We ran hybrid DFT (HSE06) on ordered ZnSnSb<sub>1.5</sub>P<sub>0.5</sub> (C2) and found that its calculated band gap is 0.64 eV.
When O1-LiTiS<sub>2</sub> is calculated with DFT (r2SCAN), the volume is 16.1 Å³/atom. As measured, it has a volume of 16.03 Å³/atom (diffraction).